Computed values

crystal, symmetry, experiment, theory, remark, result
C14 Laves phase NbFe2, P63/mmc, -, MS2, -, spin moment at the Nb site 0.32 μB; spin moment at the Fe site 1.72 μB
Li₂B₄O₇, "I4₁cd, #110", -, PBEsol, -, bulk modulus K 37 GPa
NaAsS₂, "P2₁/c, #14", volume = 23.13 Å³/atom (diffraction), vdW-DF3-opt2, -, volume per atom 23 Å³/atom
3R-ZrCl2, R3m, a = 3.38 Å (3-layer polytype), r2SCAN+rVV10, -, cell parameter a 3.389 Å; cell length c 19.378 Å
monoclinic TlGaSe2, C2/c, volume = 28.00 Å³/atom (diffraction), PBE, it relaxed far from the starting structure, volume per atom 30 Å³/atom
AgCs₂F₄, "Cmce, #64", "AgCs2F4 (phase not stated): optical gap = 2.2 eV (charge-transfer absorption, optical absorption)", r2SCAN0, -, theoretical energy band gap 3.9 eV
NaSb, P21/c, volume = 29.80 Å³/atom (diffraction), r2SCAN, -, volume per atom 30 Å³/atom
Heusler FeCo₂Ge, -, saturation moment per atom = 1.48 μB (Heusler), PBEsol, -, magnetic moment per atom 1.4 μB/atom
hexagonal Pr₂O₃, -, "a = 3.85, c = 6 Å (powder X-ray diffraction)", r2SCAN, -, cell parameter a 3.890 Å; cell length c 6.074 Å
Al₂Fe₃Si₃O₁₂, "Ia3̄d, #230", "formation enthalpy = -5265.5 kJ/mol (almandine, 298 K, assessed for consistency with phase equilibria)", HSE06+D3, D3 may have made this false, ΔH_f -2.7 eV atom⁻¹
ZrCl₄, "P2/c, #13", "a = 6.361, b = 7.407, c = 6.256 Å (X-ray diffraction, on the paper's own axes)", r2SCAN, -, cell parameter a 6.501 Å; cell length b 7.579 Å; cell length c 6.292 Å; lattice parameter β 108.30 deg
tetragonal BaC₂, "I4/mmm, #139", -, B3LYP, -, theoretical minimum direct band gap 4.00 eV